First-principles data

DFT-r2SCAN predicts that SrPdH6 [R-3m] (on the lattice of SrNiH6) (remark: without LO-TO splitting) has a highest zone-center phonon frequency of 2062 cm⁻¹. DFT-r2SCAN gives Pd$_4$Se [P$\bar{4}$2$_1$c, No. 114] (+1.2% uniaxial strain along [001]) (remark: without LO-TO splitting) a highest zone-center phonon frequency of 219 cm⁻¹. PET-MAD-S 1.6 (machine-learned potential) gives InGa3PAs3 [Pmm2] a volume of 23.5 Å³ per atom. SCAN+rVV10 gives Ti3AgN [P63/mmc] a volume of 14.0 Å³ per atom. PET-OMAD-S (machine-learned potential) gives Ag$_3$Au$_2$Ca [Imm2, No. 44] a shear modulus (Hill average) of 33.35 GPa, a Young's modulus (Hill average) of 89.64 GPa, a highest zone-centre vibration of the computed cell of 243.1 cm⁻¹, an energy of mixing from CaAu5 and CaAg5 in the F-43m structure of -45.70 meV/atom, a Poisson's ratio (Hill average) of 0.344 and a longitudinal speed of sound in a polycrystal of 3.580 km/s. DFT-r2SCAN gives Ba$_4$HIN$_2$ [R$\bar{3}$m, No. 166] (+0.75% uniaxial strain along [0001]) a volume of 28.0 Å³ per atom. DFT (LDA) gives yttrium dialuminide [P6/mmm, No. 191] (+2% biaxial strain in the (0001) plane) a calculated band gap of 0.00 eV. Measurements on unstrained YAl2 (Fd-3m) find a band gap of 0 eV (a metal, no gap). DFT (LDA) predicts that AlCZr$_2$ [R$\bar{3}$m, No. 166] (on the lattice of Zr2GaC) has a density of states within about 0.2 eV of the Fermi level of 0.401 states/eV per atom and a mean Fermi velocity of 4.363 10⁵ m/s. DFT-PBEsol gives Al$_2$CoCu [Cmme, No. 67] (remark: doubtful) an electron-phonon coupling constant λ of 0.109 and an electrons' mean free path at 300 K of 68.07 nm. DFT (LDA) predicts that aluminium monotelluride [R3m, No. 160] (at 2 GPa) has a calculated band gap of 0.51 eV. GAM predicts that GeTi$_5$ [Cmmm, No. 65] has a formation energy of -0.24 eV per atom. DFT-r2SCAN gives AgTlSiSe4 [I-4] (remark: doubtful) a hole mass (harmonic mean over directions) of 0.406 m_e. DFT-r2SCAN predicts that cadmium thioindate [I$\bar{4}$2m, No. 121] (+1.5% shear strain between [001] and [100]) has a static dielectric constant of 9.0. When unstrained CdIn2S4 (Fd-3m) is measured, the static permittivity is 17. PET-OMat-S (machine-learned potential) predicts that Ti3Mn2Fe [P4/mmm] (-1.5% biaxial strain in the (001) plane) (remark: without LO-TO splitting) has a highest zone-center phonon frequency of 320 cm⁻¹. PET-OMat-S (machine-learned potential) gives ZnSnBi2 [I-42d] (-0.75% uniaxial strain along [001]) a lowest optical phonon at the zone centre (negative if imaginary) of 32.17 cm⁻¹. DFT-r2SCAN predicts that Al$_3$InZn [Cm, No. 8] has an elastic Debye temperature of 170.1 K.